Calculated properties

With MACE-MPA-0 (machine-learned potential), we obtain for α-quartz GeO2 in No. 152 a volume of 14.4 Å³ per atom. Measurements on GeO2 (P3121) find a volume of 13.54 Å³/atom (298 K, diffraction).